Calculated properties

Formula & Symmetry & Case & Theory & Remark & Result & expt. \\
\hline
FePt & - & (110) film, about 11 Å thick ({100} on the underlying cubic axes) & PBEsol & - & a 3.721 Å; b 3.794 Å; average nearest-neighbor distance 2.619 Å; z_max − z_min of the atomic positions 9.430 Å & - \\
ZrGeSb(1 0 1) surface & P4/nmm & 3.5 Å thin film & MACE-MPA-0 (machine-learned potential) & - & surface energy per unit area 1.03 J/m2 & - \\
AlGaMgO4(11-20) surface & R3m & 7.9 Å thin film & LDA & - & calculated direct band gap 2.460 eV & - \\
Nb3Au2(0 0 1) surface & I4/mmm & 7.6 Å thin film & PBEsol & doubtful: the k-mesh, or the interpolation on it, may be too coarse & density of states N(E) averaged over approximately EF ± 0.2 eV 1.001 states/eV per atom & - \\
La3ThZn2 & Fmm2 & - & PET-MAD-S 1.6 (machine-learned potential) & doubtful: it relaxed to a cell whose proportions differ from the given one's by over 8% & shear modulus (VRH average) 10.22 GPa; E_VRH 27.78 GPa; maximum zone-centre vibrational frequency of the computational cell 128.3 cm^-1; νH 0.359; longitudinal sound speed in the polycrystalline material 2.474 km/s; isotropic aggregate VS 1.159 km/s & - \\
CaCdCl4 & C2/m & 2D slab, 2-layer & PET-OMat-S+D3(BJ) (machine-learned potential) & - & cleavage energy 0.20 J/m2 & - \\
WSeTe & Imm2 & 2D slab, 2-layer & rev-vdW-DF2 & - & calculated direct band gap 1.081 eV & - \\
ScGaN2 & R-3m & neutral Ga vacancy defect (VGa), biaxially strained by +1% in the (0001) plane ({111} in cubic notation), cell of 28 atoms, elemental reference states & SevenNet-l3i5 (machine-learned potential) & - & defect formation energy 3.31 eV & - \\
In2GaTe4 & P3m1 & - & LDA & - & density of states N(E) averaged over approximately EF ± 0.2 eV 0.447 states/eV per atom & - \\
Ca2AsCl & P3m1 & neutral Cl-on-As antisite (ClAs), biaxially strained by +1.5% in the (0001) plane (ordered-cell indices), supercell of 36 atoms, chemical potentials of the pure elements & PBE+D4 & doubtful: it includes the strain energy of another functional's geometry & defect formation energy 0.21 eV & - \\
La2GeSi & Amm2 & - & PBE & - & a 4.066 Å; b 4.598 Å; c-axis length 11.32 Å & - \\
TaNbO5(0 1 0) surface & Cm & 7.7 Å thin film & PBEsol & - & surface energy per unit area 0.69 J/m2 & - \\
MgCdZnO3 & P3m1 & - & MACE-MPA-0 (machine-learned potential) & without LO-TO splitting & top zone-centre optical mode 558 cm^-1 & - \\
WSiC2 & P3m1 & Sb replacing W (SbW) (site 1 of 2), 1 in every 8 substituted & LDA & - & density of states N(E) averaged over approximately EF ± 0.4 eV 0.303 states/eV per atom & - \\
Sn4S2TeSe & - & sheet & r2SCAN & - & valence band maximum below the vacuum level 4.23 eV & - \\
Cd2Zn2Te3Se & R3m & - & PET-OMAD-S (machine-learned potential) & - & volume per atom 29.5 A^3/atom & - \\
Ge3Sn(10-10) surface & P-3m1 & H-terminated 7.2 Å slab & PBE+D3(BJ) & doubtful: it includes the strain energy of another functional's geometry & surface energy γ relative to the bulk crystal and gas-phase H2 0.485 J/m2 & - \\
FeNiB2 & I-4m2 & Cu substituting for Ni, 25% Cu & PBEsol & - & density of states N(E) averaged over approximately EF ± 0.4 eV 0.536 states/eV per atom; spin polarization around the Fermi energy -24.72 %; total spin magnetic moment of the cell 2.037 μB; maximum local spin moment 0.621 μB & - \\
cubic PtBi2 & - & Zn replacing Pt (ZnPt), Zn doping level: 25% & PBE & - & a 6.882 Å; mean dopant–neighbour distance over the 6 closest atoms 2.905 Å; lattice volume change on a per-atom basis 1.885 % & - \\
InAlSn4P2 & P-6m2 & - & PBE & - & volume per atom 24.7 A^3/atom & - \\
Ti4AuZn & C2/m & - & r2SCAN & doubtful: it includes the strain energy of another functional's geometry & heat of formation -0.29 eV/atom & - \\
rock salt SnAs & - & Sb replacing As (SbAs), Sb doping level: 12.5% & PBE & doubtful & density of states N(E) averaged over approximately EF ± 0.4 eV 0.437 states/eV per atom & - \\
Sn2GeSi2 & Imm2 & - & LDA & - & density of states N(E) averaged over approximately EF ± 0.4 eV 0.124 states/eV per atom & - \\
Heusler Co2MnSi & - & - & SevenNet-l3i5 (machine-learned potential) & - & volume per atom 11.2 A^3/atom & volume 11.09 Å³/atom (diffraction) \\
ScBC & - & (11-20) film, about 7 Å thick, with Hf for the outermost Sc & HSE06 & - & calculated Eg 0.00 eV & - \\
monoclinic AlNbO4 & C2/m & (100) surface, 17.5 Å film & PBE & - & average nearest-neighbor distance 1.871 Å; vertical distance between the film's topmost and bottommost nuclei 16.10 Å; shortest interatomic contact 1.785 Å & - \\
SrAg2Si2 & I4/mmm & neutral Ag-on-Si antisite (AgSi), simulation box of 25 atoms & PBE & - & density of states N(E) averaged over approximately EF ± 0.4 eV 0.330 states/eV per atom & - \\
BaHgGeSe4 & Ama2 & B replacing Ge (BGe), 1 in every 4 substituted & HSE06@PBE & - & calculated largest energy gap near the Fermi level 1.158 eV; calculated energy gap between occupied and unoccupied states 0.794 eV; total spin magnetic moment of the cell 1 μB; maximum local spin moment 0.189 μB & undoped BaHgGeSe4 (orthorhombic, Ama2): band gap 2.49 eV \\
2H-SnS2 & - & 2D slab, 1 layer thick & rVV10 & - & heat of formation -0.41 eV/atom & - \\
HfZrTi2N2 & Cmmm & - & PBEsol & - & Debye characteristic temperature from elastic data 517.7 K & - \\
ZnAl3C3 & R3m & (11-20) surface, 6.8 Å film & PBEsol & - & vacuum work function 4.92 eV & - \\
Hf3Si3P8 & C2 & neutral P-on-Si antisite (PSi) (4-fold site), simulation box of 28 atoms & PBE & - & calculated energy gap between occupied and unoccupied states 0.000 eV & - \\